First-principles data

We ran DFT (r2SCAN) on mixed-valence perovskite AuCsCl3 and found that its volume is 30.6 Å³/atom. Experimentally, AuCsCl3 (I4/mmm) has a volume of 30.49 Å³/atom (diffraction).
We ran BLYP on fluorite CdF2 and found that its highest phonon at Γ with LO-TO splitting is 351 cm⁻¹ and its LO phonon at Γ is 351 cm⁻¹. Experimentally, CdF2 (Fm-3m) has a zone-centre LO phonon of 404 cm⁻¹ (fluorite, 298 K).